Calculated properties

RuPdZnPb (space group P4mm, no. 99) (+1.6% biaxial strain in the (001) plane) was studied in GGA-PBEsol, where its volume per atom equals 16.3 Å3/atom.

RbAgI2 (space group P-3m1, no. 164) was studied in PET-OMat-S (machine-learned potential), where its volume per atom equals 38.8 Å3/atom.

Within PET-OMat-S (machine-learned potential), orthorhombic LaTiO3 (-1.5% biaxial strain in the (001) plane) is found to have a volume per atom of 12.4 Å3/atom. In the lab, unstrained LaTiO3 (Pnma) shows a volume of 12.52 Å³/atom (diffraction).

Within EAM (force field), W5Mo3 (space group P2) (at 4 GPa) is found to have a volume per atom of 15.6 Å3/atom.